As2 Sc2 Se2 Zr1 in Pmmm, no. 47; PET-OMAD-S (machine-learned potential); volume: 21.9 A^3/atom
O2 V1 in Pnma, no. 62; DFT-PBEsol; volume: 15.6 A^3/atom; vs expt.: O2 V1 (P21/c): volume = 9.84 Å³/atom (diffraction)
TaNb2Sb3 in Cm; PET-OMat-S+D3(BJ) (machine-learned potential); volume: 20.8 A^3/atom
Ba2ZrTaO6 in P4/mmm; DFT-PBEsol; volume: 14.1 A^3/atom
A15 Nb₃Rh; DFT-PBEsol; volume: 16.6 A^3/atom; vs expt.: volume = 16.73 Å³/atom (diffraction)
Cd1 Mn2 O4 in Fddd, no. 70; PBE+U; volume: 12.5 A^3/atom
ordered PbHf₀.₅Ti₀.₅O₃ in Pmm2, no. 25, ε_biax = -2% in the (001) plane; SevenNet-l3i5 (machine-learned potential); volume: 14.1 A^3/atom
ordered CoGe₀.₅Si₀.₅ in Pmn2₁, no. 31; DFT-PBEsol; volume: 12.0 A^3/atom
HfSnO4 in Cmmm; WC; volume: 12.5 A^3/atom
Ti in Fm-3m, no. 225; DFT-PBEsol; volume: 16.7 A^3/atom; vs expt.: Ti (P63/mmc): volume = 17.66 Å³/atom (diffraction)
rhombohedral BaTiO₃; RPBE; volume: 14.0 A^3/atom; vs expt.: volume = 12.83 Å³/atom (diffraction)
Ag1 Cu1 Pd1 Sn1 in R3m, no. 160, at p = 9 GPa; DFT-r2SCAN; volume: 15.3 A^3/atom
Li2 Mg1 in Fd-3m, no. 227, ε_biax = -1% in the (001) plane; MEAM (force field); volume: 20.4 A^3/atom
rock-salt PbSe, ε_biax = -1% in the (111) plane; PET-OMAD-S (machine-learned potential); volume: 28.2 A^3/atom; vs expt.: unstrained PbSe (Fm-3m): volume = 28.45 Å³/atom (120 K, diffraction)
As3 N5 in Imm2, no. 44, ε_biax = +2.4% in the (100) plane; r2SCAN+rVV10; volume: 11.7 A^3/atom
Ga1 Sb1 Te3 in Immm, no. 71, at p = 4 GPa; DFT-PBE; volume: 27.9 A^3/atom